Simulation summary

[PET-OMat-S (machine-learned potential)] antifluorite dimagnesium stannide, at 3 GPa: volume = 24.7 Å³ per atom; vs observed: Mg2Sn (Fm-3m) at ambient pressure: volume 25.73 Å³/atom (diffraction)
[DFT (LDA)] H2CdSiO4 (space group Pm): volume = 8.0 Å³ per atom
[rev-vdW-DF2] trigonal W2SeTe3 (space group P3m1, #156): volume = 24.2 Å³ per atom
[DFT-r2SCAN] Nb2SiN (space group P4/mmm): volume = 13.9 Å³ per atom
[DFT-PBEsol] rhombohedral MgZnSi2O6 (space group R3, #146): volume = 8.9 Å³ per atom
[PBE+D3(BJ)] orthorhombic CdZn5O6 (space group Amm2, #38): volume = 14.4 Å³ per atom
[DFT-PBE] trigonal CdZnS2 (space group P3m1, #156): volume = 23.1 Å³ per atom
[DFT-PBEsol] rhombohedral thallium bismuth ditelluride (TlBiTe2) (space group R-3m, #166): volume = 34.4 Å³ per atom
[SevenNet-0 (machine-learned potential)] tetragonal MgLaAlO4 (space group I4mm, #107): volume = 12.5 Å³ per atom
[Stillinger-Weber (force field)] monoclinic Cd2HgZn2S5 (space group Cm, #8), -0.5% uniaxial strain along [010]: volume = 22.7 Å³ per atom
[PET-MAD-S 1.6 (machine-learned potential)] SnTi4C3Ge2 (space group P3m1): volume = 16.8 Å³ per atom
[DFT-PBE] rhombohedral LiVC2O6 (space group R32, #155): volume = 10.1 Å³ per atom